Simulation summary

crystal & space group & measured & functional & shear modulus G [GPa] & elastic modulus (E) [GPa] \\
\hline
Rb$_{2}$TeCl$_{4}$ & No. 139 & - & r2SCAN+rVV10 & 8 & 21 \\
Ti$_{2}$CN & No. 166 & Ti2CN (alloy, Fm-3m): Young's modulus = 430 GPa (sound velocity) & PBEsol & 208 & 503 \\
EuKF$_{4}$ & No. 62 & - & r²SCAN & 32 & 83 \\
Ru$_{2}$LaSbN & No. 63 & - & r²SCAN & 57 & 152 \\
defect chalcopyrite CdAl2Te4 & I-4 & - & r2SCAN+rVV10 & 18 & 46 \\
zavaritskite (BiOF) & No. 129 & - & r2SCAN+D4 & 34 & 93 \\
PtKCsTe$_{2}$Se & No. 2 & - & r2SCAN+rVV10 & 7 & 18 \\
Ta$_{3}$N$_{5}$ & No. 63 & - & PBEsol & 102 & 270 \\
Zr4GaSi3 & Cm & - & r²SCAN & 93 & 230 \\
Mg$_{2}$S$_{2}$Br$_{3}$ & No. 2 & - & r²SCAN & 6 & 15 \\
HfTiGa4 & I-4m2 & - & r²SCAN & 74 & 183 \\
PbHfO4 & P2/c & - & r²SCAN & 67 & 176 \\
AlAg$_{2}$Zr$_{2}$ & No. 127 & - & r²SCAN & 31 & 84 \\
Ga2TlN3 & Cmc21 & - & r²SCAN & 83 & 214 \\
Ta$_{5}$Se$_{2}$ & No. 139 & - & r2SCAN+rVV10 & 48 & 122 \\
FeB$_{3}$ & No. 11 & - & r²SCAN & 230 & 543 \\
Bi$_{2}$Rh & No. 157 & - & PBEsol & 23 & 61 \\
Ni$_{9}$Mg$_{2}$La & No. 166 & - & r²SCAN & 65 & 168 \\
Ca$_{4}$N$_{2}$Cl & No. 166 & - & r2SCAN+rVV10 & 18 & 48 \\
Na$_{2}$GeSeS$_{2}$ & No. 36 & - & r²SCAN & 9 & 24 \\
MoIn$_{31}$Se$_{40}$S$_{8}$ & No. 1 & - & r2SCAN+rVV10 & 19 & 48 \\
HfCd$_{6}$O$_{8}$ & No. 225 & - & r²SCAN & 48 & 128 \\
Ta$_{2}$Co$_{3}$Te$_{10}$ & No. 12 & - & r2SCAN+rVV10 & 15 & 39 \\
In$_{4}$Bi$_{2}$S$_{9}$ & No. 11 & - & r2SCAN+rVV10 & 22 & 55 \\
Ti$_{9}$CsSb$_{6}$Te$_{6}$ & No. 162 & - & r2SCAN+rVV10 & 13 & 35 \\
Al$_{2}$GaZr & No. 123 & - & PBEsol & 55 & 142 \\
Mg3Pd20Si6 & F-43m & - & r²SCAN & 44 & 121 \\
TiHfO$_{4}$ & No. 13 & - & r2SCAN+U & 73 & 193 \\
SnSr$_{3}$S & No. 62 & - & r2SCAN+rVV10 & 19 & 49 \\
Zr$_{2}$ScCN$_{2}$ & No. 164 & - & r²SCAN & 179 & 427 \\
ScMn$_{4}$N$_{5}$ & No. 12 & - & r²SCAN & 114 & 288 \\
GaTlO$_{2}$ & No. 155 & - & r²SCAN & 23 & 61 \\